rVV10 gives S4 Se2 Sn3 [C2/m] an average volume per atom of 25 Å³/atom.

DFT (r2SCAN) gives N1 Sc1 Sn1 [P-6m2] a density of 5.637 g/cc, a mean nearest-neighbour distance of 2.398 Å, a length of lattice vector a of 3.345 Å, a lattice constant c of 10.80 Å and a d_avg (Sn site to first-shell neighbours) of 3.119 Å.

DFT (r2SCAN) predicts that As4 In2 Mg1 Sn1 [I-42m] has a softest optical mode frequency at q = 0 (negative if unstable) of 60.78 cm^-1.

Stillinger-Weber (force field) predicts that Cd3 Se7 Zn4 [R3] has an average volume per atom of 25 Å³/atom.

DFT (r2SCAN) predicts that CsCl-type RuAl has a length of lattice vector a of 2.982 Å, a density of 8.017 g/cc and a mean nearest-neighbour distance of 2.583 Å. In the lab, it shows a = 2.992 Å (diffraction) and a density of 7.87 g/cm³ (CsCl type (B2), theoretical density).

HSEsol+SOC gives Ni1 Ti2 W1 [Fm-3m] (+1.5% strain along the [001] axis, no transverse cell relaxation) a density of states N(E) averaged over approximately EF ± 0.2 eV of 0.305 states/eV per atom, a mean Fermi velocity ⟨vF⟩ of 3.500 10⁵ m/s, a strain energy per atom of 3.183 meV/atom and a uniaxial stress (+ tensile, − compressive) of 4.824 GPa.

r2SCAN+rVV10 gives Ca1 I6 Mg2 [C2/m] a softest optical mode frequency at q = 0 (negative if unstable) of 36.53 cm^-1.

hybrid DFT (HSE06) predicts that orthorhombic LaScO₃ [Pnma] (biaxially strained by +0.8% in the (001) plane) has a calculated band gap Eg of 5.9 eV. In experiments on unstrained LaScO3 (Pnma), the band gap is 6.0 eV (onset of optical conductivity).

DFT (r2SCAN) gives Ge1 O8 Si2 Ti1 [Immm] (biaxially strained by -0.8% in the (001) plane) a calculated band gap Eg of 2.2 eV.

DFT (r2SCAN) gives C1 Nb2 O3 Zr2 [Cmmm] a calculated band gap Eg of 0.0 eV.

DFT (r2SCAN) predicts that As2 Br1 Ca4 H1 [R-3m] (lattice parameters set to Sr₄As₂HBr values) has a softest optical mode frequency at q = 0 (negative if unstable) of -291.5 cm^-1, a direction-averaged optical dielectric constant of 5.294, a long-wavelength index of refraction (isotropic average) of 2.301 and a refractive index difference ne − no of -0.160.

DFT (PBEsol) gives Sr3Ca3Pt3AgAu2 [C2] an average volume per atom of 25 Å³/atom.